Calculated properties

GeSbSe (No. 52) by HSE06@PBE → calculated energy gap 1.3 eV
CoNi₂Cu₃Sn₂ (No. 6), -1.5% axial strain in the [100] direction by DFT-r2SCAN → volume per atom 13 Å³ per atom
alpha-alane (AlH₃), (10-10) biaxial strain, ε = -1.5% by DFT-PBEsol → static dielectric constant ε0 13
ordered Sn₀.₄Ge₀.₃Si₀.₃ (No. 44) by DFT-PBE (remark: doubtful) → density of states within about 0.2 eV of the Fermi energy 0.079 states/eV per atom
In₃Na₅O₄ (No. 12) by SevenNet-0 (machine-learned potential) → volume per atom 19 Å³ per atom
GaB₃N₂As₂ (No. 25), under an applied pressure of 8 GPa by DFT (LDA) → volume per atom 12 Å³ per atom
SrCr₂As₂ (No. 139), +3.6% axial strain along [001] at fixed cross-section by DFT-PBE → total magnetic moment per atom 0.0 μB/atom
TiSnTe₄ (No. 10), +2% axial strain in the [010] direction by PBE+D3(BJ) → density of states within about 0.2 eV of the Fermi energy 0.555 states/eV per atom, strain energy per atom 2.174 meV per atom, σ (uniaxial, tension positive) 1.196 GPa
Au5PdSn6 (P-3m1) by vdW-DF → density of states within about 0.4 eV of the Fermi energy 0.405 states/eV per atom
ordered W₀.₅Mo₀.₅Se₂, two-dimensional (2D) nanosheet, +1% equibiaxial in-plane strain by SCAN → average electron effective mass 0.39 m0
MgMnGe (No. 129) by LAK → density of states within about 0.2 eV of the Fermi energy 0.421 states/eV per atom, spin polarization ratio near the Fermi energy -0.07 %, highest spin moment of any atom 3.414 Bohr magnetons [experimental value: ordered moment 3.3 μB (for Mn, give or take 0.1, if the moments lie in the basal plane, at 2 K, by neutron diffraction)]
ordered In₀.₅Ga₀.₅N (No. 115), +4.5% axial strain in the [001] direction by DFT-r2SCAN → volume per atom 14 Å³ per atom